Simulation summary

compound, space group, case, method, result, experimental value
Cd2PbS4Sn, #65, -, r2SCAN meta-GGA, formation energy -0.6 eV/atom, -
BaSi, Cmcm, at 1.5 GPa, SevenNet-l3i5 (machine-learned potential), volume 30 Å³/atom, BaSi (Cmcm) at ambient pressure: volume = 30.97 Å³/atom (diffraction)
PtIrNi2Si4, Pm, -, SevenNet-0 (machine-learned potential), bulk modulus 155 GPa, -
CsMgNaSe2, #115, -, HSE06@PBE, calculated smallest direct gap 2.572 eV, -
Fe2Ga4Ge4MoW, #121, -, r2SCAN meta-GGA, magnetic moment 0.5 μB/atom, -
octalithium stannate, #148, under biaxial strain of -1% in the (10-10) plane, DFT (PBEsol), volume 9 Å³/atom, unstrained Li8SnO6 (R-3): volume = 8.77 Å³/atom (diffraction)
CaCuP, P63/mmc, -1.5% uniaxial strain along [0001], PET-OMAD-S (machine-learned potential), lowest optical phonon at the zone centre (negative if imaginary) 104.2 cm⁻¹, -
GeSiC, Imm2, +2% biaxial strain in the (001) plane, DFT (PBEsol), volume 14 Å³/atom, -